1. CsAgCl$_3$ (I4/mmm), point defect $\mathrm{K_{Cs}}$, 1 in every 6 substituted: r2SCAN+SOC (remark: doubtful: it includes the strain energy of another functional's geometry) substitution energy E$_{sub}$ 0.40 eV
2. Sb$_4$As$_2$Te$_3$S (Cm): rev-vdW-DF2 formation energy from the elements -0.08 eV per atom
3. SrCaAg$_6$ (Pmm2): LAK (remark: doubtful: it includes the strain energy of another functional's geometry) formation energy from the elements -0.10 eV per atom
4. SrAg$_3$Se$_3$ (R$\bar{3}$), point defect $\mathrm{Au_{Ag}}$, 1 in every 12 substituted: PBEsol substitution energy E$_{sub}$ 0.34 eV
5. SrAu$_2$Cu (10$\bar{1}$0) surface (R$\bar{3}$m), t$_{film}$ = 5.1 Å: PBEsol WF 3.35 eV
6. CoPtCu (I4mm), (100) surface, 6.7 Å film: PBEsol WF 4.81 eV
7. tetragonal YNbO4 (I41/a), (001) surface, 8.2 Å film: SCAN+rVV10 (remark: doubtful: it includes the strain energy of another functional's geometry) surface energy γ 1.18 J m-2
8. Na$_2$NiH$_4$ (I4/mmm), point defect $\mathrm{Pd_{Ni}}$, 1 in every 9 substituted: rMS-RPBEl DOS within ~0.4 eV of E$_F$ 0.153 states/eV per atom
9. PdCl2, neutral Pd vacancy in a sheet, 36-atom cell: HISS (remark: doubtful: a hybrid seldom loses a moment, so this one has probably kept a false state from its start) calculated maximum bandgap in the neighbourhood of the Fermi energy 2.458 eV, calculated energy separation between the highest filled and lowest empty states 2.458 eV, M$_{tot}$ per cell 0.000 μB, largest local magnetic moment (spin contribution) 0.566 μB
10. YPd5Al2 (Fmmm), Ga substituting for Al, 1 in 8: r²SCAN (remark: doubtful: a label or description may not fit the structure that was computed) lattice parameter a 5.811 Å, b 5.814 Å
11. Zr$_2$NbAu (110) surface (P4/mmm), t$_{film}$ = 4.8 Å: HSE06 WF 3.99 eV
12. Zr4Si4Te2SeS (I4mm): PET-OMat-S (machine-learned potential) S-wave velocity of the polycrystalline material 3.011 km s⁻¹, Debye temperature from elastic constants 362.1 K
13. Ba$_2$AlTaO$_6$ (Fm$\bar{3}$m): HSE06 calculated maximum bandgap in the neighbourhood of the Fermi energy 5.176 eV, calculated energy separation between the highest filled and lowest empty states 5.176 eV
14. RbKSc2S4 (P-6m2), Ca substituting for Sc, 1 in 8: HSE06 calculated maximum bandgap in the neighbourhood of the Fermi energy 2.825 eV, calculated energy separation between the highest filled and lowest empty states 0.000 eV
15. perovskite CdSnO$_3$, point defect $\mathrm{Bi_{Sn}}$, 1 in every 8 substituted: r²SCAN substitution energy E$_{sub}$ 3.13 eV
16. SrLa$_2$Bi$_9$ (P4/mmm), point defect $\mathrm{Ge_{Bi}}$ (site 2 of 4), 1 in every 18 substituted: PBEsol DOS within ~0.4 eV of E$_F$ 0.542 states/eV per atom
17. CaLaCo$_4$P$_4$ (P4/mmm): r²SCAN lattice parameter a 3.834 Å, cell length c 10.20 Å, crystal density 5.964 g/cm3, mean nearest-neighbour distance 2.382 Å, minimum interatomic distance 2.208 Å
18. VAl$_5$ (10$\bar{1}$0) surface (P6$_3$22), t$_{film}$ = 8.4 Å: r2SCAN+D3(BJ) surface energy γ 1.99 J m-2
19. W3Mo2 (R-3m), (0001) surface, 4.5 Å film: WC DOS within ~0.2 eV of E$_F$ 0.884 states/eV per atom
20. Ti$_2$RuAl$_3$ (P6$_3$/mmc), neutral point defect $\mathrm{V_{Al}}$, periodic cell with 36 atoms: r²SCAN avg. 1NN radial relaxation around the defect (+ outward, − inward) -0.045 Å, largest displacement magnitude among host-lattice atoms 0.276 Å
21. Zn$_4$STe$_3$ (P1): r²SCAN calculated maximum bandgap in the neighbourhood of the Fermi energy 1.281 eV, calculated energy separation between the highest filled and lowest empty states 1.281 eV
22. L10 CoPt (P4/mmm): SCAN DOS within ~0.4 eV of E$_F$ 0.813 states/eV per atom, spin polarization near E$_F$ -61.76 %, largest local magnetic moment (spin contribution) 2.195 μB [lab value: ordered moment = 1.7 μB (for Co, on a powder)]
23. ScAsTe (P4/nmm), (100) surface, 7.8 Å film: HSE12s+SOC (remark: doubtful: this k-mesh is coarse for a metal) WF 5.01 eV
24. MoIrAl (Imma), (100) surface, 13.7 Å film: r²SCAN DOS within ~0.2 eV of E$_F$ 0.611 states/eV per atom